Simulation summary

- ordered Ta0.6Nb0.4C in Cm, ε_[001] = +1%, uniaxial: SevenNet-l3i5 (machine-learned potential) average volume per atom 11.8 Å3/atom
- SnO2 (tin dioxide) in P42/nmc: PBEsol+SOC average volume per atom 11.4 Å3/atom [experimental value: SnO2 (P42/mnm): volume 11.91 Å³/atom (diffraction)]
- Ru6Rh7Co in P3m1, biaxially strained by -1% in the (0001) plane: PBE average volume per atom 13.5 Å3/atom
- Sc2In2GaN5 in Cm: PET-OMat-S+D3(BJ) (machine-learned potential) average volume per atom 11.5 Å3/atom